At the r2SCAN level, orthorhombic SrCa₄Bi₂O₂ [Pmm2] shows a mean atomic volume of 25.1 Å^3/atom.
At the rVV10 level, monoclinic HfTeSe [C2/m] (+0.75% biaxial strain in the (100) plane) shows a mean atomic volume of 29.1 Å^3/atom.
According to PBEsol, AlB2-type ScB₂ (+1.5% uniaxial strain along [0001]) has a mean atomic volume of 10.0 Å^3/atom. As measured, unstrained ScB2 (P6/mmm) has a volume of 10.08 Å³/atom (diffraction).
According to MS0, tetragonal Cu₂TlGaS₄ [I-4] has a mean atomic volume of 20.4 Å^3/atom.
At the BLYP level, tetragonal HfSnO₄ [P-42₁m] shows a mean atomic volume of 13.3 Å^3/atom.
At the LDA level, Pb2Sb2O7 [C2/m] shows a mean atomic volume of 17.8 Å^3/atom. Measurements on Pb2Sb2O7 (Fd-3m) find a volume of 12.78 Å³/atom (diffraction).
At the LDA level, orthorhombic WC [Cmcm] shows a mean atomic volume of 10.9 Å^3/atom. Experiment gives WC (P-6m2) a volume of 10.38 Å³/atom (300 K, diffraction).
At the r2SCAN+D3(BJ) level, Ge2STeSe2 [Cm] shows a mean atomic volume of 30.6 Å^3/atom.